In the lab, GaS (3-layer polytype, R-3m) shows a band gap of 2.55 eV (film, room-temperature photoluminescence).
Q: What does rev-vdW-DF2 give for GaS (gallium(II) sulfide) (R-3m, rhombohedral)?
A: The calculated band gap is 1.38 eV.

Task: estimate the DFT (PBE) result for TiAs (titanium arsenide) (P6$_{3}$/mmc, hexagonal).
Answer: density of electronic states g(E) within roughly 0.4 eV on either side of the Fermi level 0.500 states/eV per atom

Experimentally, CoFe (Pm-3m) has an ordered moment of 2.9 μB (for Fe).
Q: What does DFT (PBEsol) give for B2 CoFe?
A: The density of electronic states g(E) within roughly 0.2 eV on either side of the Fermi level is 0.720 states/eV per atom, the average Fermi velocity is 3.866 10⁵ m/s, the electron spin polarization in an energy window around E$_{F}$ is -56.95 % and the largest local spin magnetic moment μ$_{spin}$ is 2.742 Bohr magnetons.

In the lab, HfO2 (monoclinic, P21/c) shows a smallest direct gap of 5.61 eV (powder, 300 K, diffuse reflectance).
Task: estimate the DFT-LDA result for rutile hafnia (P4$_{2}$/mnm, tetragonal).
Answer: calculated minimum direct energy gap 3.785 eV

Task: estimate the DFT-LDA result for In$_{2}$AlN$_{3}$ (Cmc2$_{1}$, orthorhombic) (remark: doubtful: it includes the strain energy of another functional's geometry).
Answer: formation energy -0.84 eV/atom

Task: estimate the DFT (PBE) result for the (110) surface of zinc-blende GaN (F-43m) (9.7 Å film).
Answer: surface energy 1.71 J/m2

Q: What does vdW-DF-C09 give for a 2D sheet of BiVS$_{2}$Se$_{2}$ (Pm, monoclinic) (2-layer stack) (remark: doubtful)?
A: The density of electronic states g(E) within roughly 0.2 eV on either side of the Fermi level is 0.239 states/eV per atom.

Task: estimate the DFT (PBE) result for Y substituting for Ca (5-fold site) in Ca₄AlBi (P4mm) (1/16 substitution).
Answer: substitutional energy 0.56 eV

Q: What does SCAN give for a film, in (10-10) orientation, of CdSe (cadmium selenide) (thickness ≈ 8 Å, Te substituted for the outermost Se)?
A: The VBM depth below vacuum is 5.30 eV.

Task: estimate the revPBE result for a (001)-oriented surface of PtS$_{2}$ (platinum(IV) sulfide) (Pnnm, orthorhombic) (film 9.2 angstroms in thickness).
Answer: surface energy 0.41 J/m2

Task: estimate the PBE+D3(BJ) result for Fe incorporated on the Al sublattice (Fe$_{Al}$) (site 2 of 4) in ordered AlSe$_{0.75}$S$_{0.25}$ (P3m1, trigonal) (1/16 substitution).
Answer: calculated largest spacing between adjacent energy levels near the Fermi level 0.227 eV and calculated energy separation between the highest filled and lowest empty states 0.000 eV

Q: What does DFT (PBE) give for a (11-20)-oriented surface of CuFeSe$_{2}$ (copper iron selenide) (P3m1, trigonal) (film 3.9 angstroms in thickness)?
A: The workfunction is 5.10 eV.

Q: What does DFT (PBEsol) give for the neutral O vacancy (V$_{O}$) (next to 2 Zr) in ordered Hf$_{0.5}$Zr$_{0.5}$O$_{2}$ (P-4m2, tetragonal) (24-atom simulation cell, with respect to the elemental phases)?
A: The E$_{form}$ is 6.06 eV.

Experimentally, bulk TaN (ε, hexagonal B35) has a band gap of 0 eV (a metal, no gap).
Task: estimate the WC result for a (11-20)-oriented surface of WC-type tantalum mononitride (film 7.3 angstroms in thickness).
Answer: calculated band gap 0.00 eV

Q: What does DFT (PBE) give for the (100) surface of C54 TiSi2 (Fddd) (7.2 Å film)?
A: The surface energy is 2.08 J/m2.

Q: What does MS2 give for NaScSTe (R3m, rhombohedral)?
A: The hole eff. mass (directional harmonic avg.) is 0.371 m₀.

Q: What does PBEsol+D3(BJ) give for a 2D sheet of GeAsSe (Pnna, orthorhombic) (2-layer stack)?
A: The VBM depth below vacuum is 5.39 eV.

Q: What does DFT (PBEsol) give for a film, in (001) orientation, of YNi (thickness ≈ 11 Å, Al substituted for the outermost Ni)?
A: The density of electronic states g(E) within roughly 0.2 eV on either side of the Fermi level is 0.999 states/eV per atom.

Q: What does DFT (PBE) give for a 2D sheet of InCr$_{3}$O$_{4}$Cl$_{4}$?
A: The calculated band gap is 0.88 eV.

Q: What does DFT (PBEsol) give for the neutral Al vacancy (V$_{Al}$) (site 2 of 2) in Al$_{5}$GaN$_{6}$ (P31m, trigonal) (supercell of 36 atoms)?
A: The net spin magnetic moment per cell is 3 Bohr magnetons and the largest local spin magnetic moment μ$_{spin}$ is 0.426 Bohr magnetons.

Task: estimate the PBE+D3(BJ) result for a 2D sheet of PtSeTe (P3m1, trigonal) (5-layer stack) (remark: doubtful).
Answer: workfunction 5.17 eV

Q: What does DFT (PBE) give for ordered Na$_{0.5}$Li$_{0.5}$Ta$_{0.5}$Nb$_{0.5}$O$_{3}$ (C2, monoclinic)?
A: The atomic volume is 13.4 Å3/atom.

Task: estimate the DFT-LDA result for a 2D sheet of 1T-titanium diselenide (3-layer stack).
Answer: workfunction 5.64 eV

Task: estimate the PET-OMAD-S (machine-learned potential) result for a (001)-oriented surface of ordered Al$_{0.5}$Ga$_{0.5}$P (Pmmn, orthorhombic) (film 21.6 angstroms in thickness).
Answer: surface energy 0.76 J/m2

Q: What does r2SCAN meta-GGA give for a neutral Ru vacancy in ReRuB4 (P-6m2) (24-atom cell)?
A: The density of electronic states g(E) within roughly 0.4 eV on either side of the Fermi level is 0.254 states/eV per atom.

Q: What does WC give for TaWMoN$_{3}$ (R3, rhombohedral) (+0.75% biaxial strain in the (0001) plane)?
A: The density of electronic states g(E) within roughly 0.4 eV on either side of the Fermi level is 0.505 states/eV per atom.

Task: estimate the WC result for ordered Mg$_{1.5}$Hg$_{0.5}$GeSe$_{4}$ (C2, monoclinic) (remark: doubtful: it includes the strain energy of another functional's geometry).
Answer: enthalpy of mixing ΔH$_{mix}$ from the I-4 end members Hg$_{2}$GeSe$_{4}$ and Mg$_{2}$GeSe$_{4}$ -0.848 meV/atom

Task: estimate the DFT (PBE) result for the (110) surface of BeTe (F-43m) (6.0 Å film).
Answer: electron affinity χ 4.29 eV

Task: estimate the HSE06@PBE result for Li incorporated on the Na sublattice (Li$_{Na}$) in NaGaH$_{4}$ (sodium tetrahydrogallate) (Cmcm, orthorhombic) (1/6 substitution).
Answer: calculated largest spacing between adjacent energy levels near the Fermi level 5.726 eV and calculated energy separation between the highest filled and lowest empty states 5.726 eV

Q: What does DFT (PBE) give for ordered In$_{0.4}$Al$_{0.6}$As$_{0.8}$Sb$_{0.2}$ (R3m, rhombohedral)?
A: The calculated largest spacing between adjacent energy levels near the Fermi level is 0.460 eV and the calculated energy separation between the highest filled and lowest empty states is 0.460 eV.

Q: What does HSE06@PBE give for a film, in (110) orientation, of LiI (lithium iodide) (film thickness ~11 Å)?
A: The VBM depth below vacuum is 6.41 eV.

Task: estimate the DFT (PBEsol) result for a (100)-oriented surface of ordered Hf$_{0.5}$Ti$_{0.5}$O$_{2}$ (C2/m, monoclinic) (film 10.1 angstroms in thickness).
Answer: average nearest-neighbor distance 1.939 angstrom, slab thickness d between the centres of the outermost atoms 8.443 angstrom and shortest interatomic distance d$_{min}$ 1.882 angstrom